First-principles data

| Crystal | Symmetry | Case | Method | Result | observed |
|---|---|---|---|---|---|
| wurtzite CdTe | P63mc | at 1 GPa | Stillinger-Weber (force field) | cell volume per atom 33.3 Å^3/atom | CdTe (F-43m) at ambient pressure: volume = 34.01 Å³/atom (diffraction) |
| tetragonal Bi2MnFeO6 | #123 | at 16 GPa | PW91 | electronic density of states near the Fermi level (within about 0.2 eV) 0.336 states/eV per atom; spin polarisation in the vicinity of the Fermi level -43.31 %; largest local spin magnetic moment μ_spin 3.085 μB | - |